PBEsol gives GaTi₃C₂ MAX phase a cell volume per atom of 12.2 A^3/atom.

r2SCAN predicts that orthorhombic TcTi₃ in Immm, No. 71 has a cell volume per atom of 16.1 A^3/atom.

r2SCAN+rVV10 gives monoclinic Bi₃AsTe₂ in C2/c, No. 15 a cell volume per atom of 30.8 A^3/atom.

r2SCAN gives trigonal LaLi₃P₂ in P-3m1, No. 164 a cell volume per atom of 17.9 A^3/atom.

r2SCAN predicts that triclinic WO3 in P-1 has a cell volume per atom of 13.4 A^3/atom. Experiment gives it a volume of 13.19 Å³/atom (diffraction).

PBEsol predicts that rhombohedral Pd₂Ca₃ in R-3, No. 148 has a cell volume per atom of 25.0 A^3/atom.

r2SCANh gives orthorhombic holmium chromite in Pnma, No. 62 a cell volume per atom of 10.7 A^3/atom.

r2SCAN predicts that CuMnVO4 in Cmcm has a cell volume per atom of 11.4 A^3/atom. When it is measured, the volume is 11.67 Å³/atom (293 K, diffraction).